Experimentally, unstrained BaCu2Se2 (Pnma) has a band gap of 1.63 eV (diffuse reflectance). With M06-HF, we obtain for BaCu2Se2 (space group Pnma) (+2.4% biaxial strain in the (001) plane) a calculated band gap of 6.9 eV. With HSE06, we obtain for Co₃Ga₂SnGe (space group C2/c) (ferromagnetically ordered) (remark: doubtful: it includes the strain energy of another functional's geometry) a ΔE_f of 0.0 eV/atom.